Simulation summary

Calculations on In2Ga2Sr (Imm2, no. 44) ((010) plane strained biaxially by -0.8%) with DFT (PBE) yield a volume per atom of 25.9 Å3/atom.

Calculations on NiTi7Si8 (Pm, no. 6) with r2SCAN meta-GGA yield a volume per atom of 14.4 Å3/atom.

With r2SCAN meta-GGA, we obtain for ordered SnSe0.5Te0.5 (P4/mmm, no. 123) a volume per atom of 29.9 Å3/atom.

In the lab, PdFe3 (Pm-3m) shows a volume of 13.91 Å³/atom (diffraction). Calculations on L12-ordered PdFe3 with revPBE yield a volume per atom of 13.3 Å3/atom.

Calculations on MoZrN2 (R-3m, no. 166) (external pressure of 10 GPa) with CHGNet 0.3.0 (machine-learned potential) yield a volume per atom of 10.8 Å3/atom.

With DFT (PBEsol), we obtain for MoTi4N5 (C2/m, no. 12) a volume per atom of 9.4 Å3/atom.

As measured, AlBO3 (R-3c) has a volume of 7.91 Å³/atom (diffraction). With RPBE, we obtain for calcite-type AlBO3 a volume per atom of 8.3 Å3/atom.

With r2SCAN meta-GGA, we obtain for CdMgGeSiO6 (R3, no. 146) a volume per atom of 10.1 Å3/atom.

Calculations on CuCrSeTe (P3m1, no. 156) with DFT (PBEsol) yield a volume per atom of 18.7 Å3/atom.

As measured, unstrained SiO2 (P6222) has a volume of 13.23 Å³/atom (diffraction). With BKS (force field), we obtain for SiO2 (P6222, no. 180) ((0001) plane strained biaxially by +1.5%) a volume per atom of 13.9 Å3/atom.

Calculations on Al5Co2Ru3 (P2/m, no. 10) (under uniaxial strain of +1% in the [100] direction) with DFT (PBE) yield a volume per atom of 12.9 Å3/atom.

With GFN1-xTB (tight binding), we obtain for SnGe (R-3m) a volume per atom of 28.6 Å3/atom.

When unstrained ZnS (10-layer polytype, P63mc) is measured, the volume is 19.76 Å³/atom (diffraction). Calculations on 10H-ZnS (P63mc) (+2% biaxial strain in the (10-10) plane) with Stillinger-Weber (force field) yield a volume per atom of 20.1 Å3/atom.

Measurements on PbSe2O5 (P21/c) find a volume of 15.58 Å³/atom (295 K, diffraction). With MACE-MPA-0 (machine-learned potential), we obtain for PbSe2O5 (P21/c, no. 14) a volume per atom of 17.8 Å3/atom.

With DFT (PBE), we obtain for MnNiP (P-62m) (+0.8% biaxial strain in the (0001) plane) a volume per atom of 11.5 Å3/atom.

With PET-OMat-S (machine-learned potential), we obtain for Al3CuCo2 (C2/m, no. 12) ((001) plane strained biaxially by -3.6%) a volume per atom of 12.2 Å3/atom.

In experiments on unstrained K3Bi (P63/mmc), the volume is 45.17 Å³/atom (diffraction). Calculations on cubic K3Bi (Fm-3m) (+2% uniaxial strain along [110]) with SevenNet-l3i5+D3(BJ) (machine-learned potential) yield a volume per atom of 39.1 Å3/atom.

With PBE+U, we obtain for TbPbCr3O7 (Cmm2) a volume per atom of 14.3 Å3/atom.

With DFT (PBE), we obtain for IrMgSr2O6 (Fm-3m, no. 225) ((001) plane strained biaxially by -3.6%) (remark: not the ground state) a volume per atom of 12.0 Å3/atom.

With rev-vdW-DF2, we obtain for MoSeTe (P-3m1, no. 164) ((0001) plane strained biaxially by -1.2%) a volume per atom of 22.5 Å3/atom.

With DFT (PBEsol), we obtain for ordered CdS0.5Se0.5 (P3m1, no. 156) a volume per atom of 26.5 Å3/atom.

With DFT (PBE), we obtain for Ru4NbMoTi2 (Pmmm, no. 47) a volume per atom of 15.0 Å3/atom.

With r2SCAN meta-GGA, we obtain for Cu3Pd3Ge2 (R-3m, no. 166) (external pressure of 4 GPa) a volume per atom of 13.3 Å3/atom.

Calculations on Ti2VCN2 (C2/m) (-1.5% biaxial strain in the (100) plane) with DFT-LDA yield a volume per atom of 8.9 Å3/atom.